Crystal & Symmetry & System & measured & Method & Remark & Volume [Å³ per atom] \\
\hline
BaMgSr2 & P4/mmm, no. 123 & - & - & BLYP & - & 50.1 \\
AgSi3Sr & Fmm2, no. 42 & - & - & GGA-PBEsol & - & 19.2 \\
SSeZn2 & P6_3mc, no. 186 & - & - & PET-OMAD-S (machine-learned potential) & - & 20.8 \\
AgF5ORb2Zr & I4mm, no. 107 & - & - & HSE & - & 18.6 \\
Sc2CrS4 & C2/m & - & - & PET-OMat-S (machine-learned potential) & - & 19.6 \\
Al4As2PSb & R3m, no. 160 & - & - & SOGGA & - & 23.6 \\
AgCuS4Tl2 & I-42m, no. 121 & - & - & r²SCAN & - & 23.9 \\
Ag2Ga2SSe3 & C2, no. 5 & - & - & r²SCAN+rVV10 & - & 23.4 \\
CoPd3 & P4/mmm, no. 123 & ε_biax = -1% in the (001) plane & - & SOGGA & - & 13.4 \\
α-N & Pa-3 & - & - & r²SCAN+D3(BJ) & - & 21.4 \\
LaNiO2 & P4/mmm, no. 123 & ε_biax = -0.8% in the (001) plane & - & HSE & doubtful & 13.0 \\
N2O2Pt & R-3m, no. 166 & ε_biax = +1.5% in the (0001) plane & - & DFT-LDA & doubtful: it relaxed to a cell whose proportions differ from the given one's by over 8% & 12.5 \\
YZr3 & Pmm2, no. 25 & - & - & MACE-MPA-0 (machine-learned potential) & - & 24.9 \\
LaGeAl & P-6m2 & - & LaGeAl (I41md): volume 23.23 Å³/atom (diffraction) & DFT-LDA & - & 22.3 \\
Ga2SbSeTe3 & Cm, no. 8 & - & - & PET-MAD-S 1.6 (machine-learned potential) & - & 31.8 \\
Hf2Se8SnTi & C2/m, no. 12 & - & - & optPBE-vdW & - & 26.1 \\
AcCs2LaS3Se & Pm, no. 6 & - & - & SCAN+rVV10 & - & 34.3 \\
AsS3Zn & C2/m, no. 12 & - & - & rVV10 & - & 21.6 \\
L21 AlPd2Zr & - & ε_biax = +1% in the (001) plane & - & GGA-PBEsol & - & 16.3 \\
CuGa2Mg6 & P-62m, no. 189 & - & - & GGA-PBEsol & - & 18.8 \\
Mg2S2SeZn & Cmc2_1, no. 36 & - & - & optB86b-vdW & - & 22.9 \\
B19 PdTi & - & - & PdTi (Pm-3m): volume 16.08 Å³/atom (diffraction) & rMS-RPBEl & - & 15.5 \\
Hf2CS MAX phase & P63/mmc & - & - & SevenNet-0 (machine-learned potential) & - & 14.9 \\
RuPt2 & I4/mmm & - & - & r²SCAN & - & 14.7 \\